Simulation summary

hexagonal ZrV₂B₆ in P6/mmm was studied in WC, where its heat of formation equals -0.79 eV/atom.
tetragonal ordered Mg₀.₅Cd₀.₂₅Zn₀.₂₅O in I-42m (+2.4% (001) biaxial strain) was studied in r2SCAN+D3(BJ), where its computed bandgap energy equals 1.94 eV.
trigonal Rh₃MgIn₂ in P-3m1 was studied in PET-OMAD-S (machine-learned potential), where its transverse elastic wave velocity in the polycrystal equals 2.730 km s⁻¹ and its Debye temperature Θ_D from the average sound velocity equals 362.2 K.
Within SCAN, tetragonal Ba₂AuTlO₄ in P4/mmm is found to have a near-Fermi-level density of states (DOS, window half-width ≈ 0.2 eV) of 0.035 states/eV per atom.
Within PBEsol, SrAuSi in P63/mmc is found to have a heat of formation of -0.66 eV/atom.
Within PBEsol, trigonal ordered Mg₀.₅Cd₀.₅S₀.₅Se₀.₅ in P3m1 (at 1 GPa) (remark: doubtful) is found to have an average electronic part of the relative permittivity of 5.483 and a direction-averaged n(0) of 2.342.
Within PBEsol, Te3SeO8 in C2 (at 8 GPa) is found to have a cell volume per atom of 12.6 Å3/atom. In the lab, Te3SeO8 (P-1) at ambient pressure shows a volume of 14.64 Å³/atom (diffraction).
cubic NbNi₃ in Pm-3n was studied in PBEsol (remark: without LO-TO splitting), where its ω_max(Γ) equals 371 1/cm.
Within AM05, cubic ZnPtAs in F-43m is found to have a lowest optical-branch frequency at the BZ center (negative for an imaginary mode) of 136.7 1/cm.
rhombohedral ordered Ge₀.₁₂₅Si₀.₈₇₅ in R3 was studied in r²SCAN, where its C33 equals 185.8 GPa, its C44 equals 73.28 GPa, its isotropic Poisson ratio (VRH) equals 0.178, its empirically predicted hardness H_V equals 11.03 GPa, its speed of sound (longitudinal, polycrystalline) equals 7.880 km s⁻¹ and its transverse elastic wave velocity in the polycrystal equals 4.932 km s⁻¹.
Within HSE06, orthorhombic ordered SnSe₁.₅S₀.₅ in Fmm2 is found to have a computed bandgap energy of 0.00 eV.
rhombohedral ordered AuGaSe₁.₅Te₀.₅ in R3m (with the lattice vectors of Tl₂Ga₂Se₃Te) was studied in HSE06+D3(BJ), where its computed bandgap energy equals 0.00 eV.
hexagonal NaAgF₂ in P6₃/mmc was studied in PET-MAD-S 1.6 (machine-learned potential), where its lowest optical-branch frequency at the BZ center (negative for an imaginary mode) equals 51.53 1/cm.
trigonal Sn₃S₄Te₂ in P3m1 was studied in sX-LDA, where its near-Fermi-level density of states (DOS, window half-width ≈ 0.2 eV) equals 0.206 states/eV per atom.
rhombohedral Lu₂Y₂GaN₅ in R-3m was studied in SevenNet-l3i5 (machine-learned potential), where its cell volume per atom equals 13.2 Å3/atom.
rhombohedral potassium hexafluoroarsenate in R-3 (uniaxial [0001] strain of +3%, laterally clamped) was studied in PBEsol, where its static dielectric constant κ equals 8.5.